Simulation summary

With optB86b-vdW, we obtain for a sheet of GeS an EA of 3.31 eV. Calculations on the zinc-blende ZnS(1 1 0) surface (5.8 Å film) with RPBE yield an EA of 3.42 eV. In experiments on it, the electron affinity is 3.8 eV ((110) face, photoemission ionisation energy minus band gap). Calculations on the (11-20) surface of Si2GeSn in P3m1 (4.1 Å film, hydrogen-capped) with PBE yield an EA of 2.79 eV. With MS2, we obtain for the Ga2NP(11-20) surface in R3m (7.0 Å film) an EA of 4.23 eV. Calculations on the Ge(1 1 0) surface in Ia-3 (4.9 Å film, hydrogen-capped) with PBE yield an EA of 3.39 eV. With PBEsol, we obtain for the HInO2(1 0 0) surface in Pmn2_1 (6.6 Å film) an EA of 5.03 eV. With PBE, we obtain for the ordered Sc0.5Al0.5N(11-20) surface in P3m1 (6.7 Å film) an EA of 1.76 eV. With PBE0@PBE, we obtain for a sheet of GeSiP2 in Cm (1 layer) an EA of 3.27 eV. Calculations on the ordered Al0.5Ga0.5N(11-20) surface in P3m1 (7.9 Å film) with PBE0@PBE yield an EA of 2.85 eV. With SCAN, we obtain for the (11-20) surface of In3Al2PAs4 in R3m (4.2 Å film) an EA of 3.59 eV. With PBE+D3(BJ), we obtain for a sheet of CuInTe2 in P-4m2 (3 layers) an EA of 4.07 eV. With HSE06@PBE, we obtain for the SrTe2(0 0 1) surface in Pa-3 (4.0 Å film) an EA of 2.82 eV. Calculations on a (001) film of CaBr2 (about 11 Å thick, with Pb for the outermost Ca) with LAK yield an EA of 3.03 eV. With PBE+D3(BJ), we obtain for a sheet of Hf2ZrS2Se4 in Cm (2 layers) an EA of 5.17 eV. With LDA, we obtain for a sheet of InSe in R3m (3 layers) an EA of 5.05 eV. Experiment gives InSe (layered, R3m) an electron affinity of 4.45 eV (few layers). With PBEsol, we obtain for the InGa2Sb3(1 0 0) surface in I-4m2 (4.4 Å film) an EA of 4.05 eV. Calculations on a (100) film of GeSiN2O (about 10 Å thick (on the ordered crystal's own axes), with As for the outermost N) with PBE0@PBE yield an EA of 3.15 eV. Calculations on the (0 0 1) face of galena (PbS) in Fm-3m (8.9 Å film) with HSE06@PBE yield an EA of 3.27 eV. In experiments on PbS (Fm-3m), the electron affinity is 4.6 eV (300 K). Calculations on the ferroelectric LiNbO3(11-20) surface in R3c (10.1 Å film) with optB86b-vdW yield an EA of 4.00 eV. In experiments on LiNbO3 (R3c), the electron affinity is 1.5 eV. With RPBE, we obtain for the chalcopyrite BeSnAs2(1 1 0) surface (15.8 Å film) an EA of 4.24 eV. With PBEsol, we obtain for the brookite TiO2(0 1 0) surface (13.8 Å film) an EA of 5.45 eV. When TiO2 (phase not stated) is measured, the electron affinity is 4.1 eV. With r²SCAN+D3(BJ)-ATM, we obtain for the Cs2SnI6(1 1 1) surface in Fm-3m (13.3 Å film) an EA of 5.30 eV. Calculations on a sheet of SnSb2Te4 in R-3m (1 layer) with LDA yield an EA of 4.46 eV. Calculations on the gamma-AlH3(0 1 0) surface (3.7 Å film) with PBE yield an EA of 2.94 eV.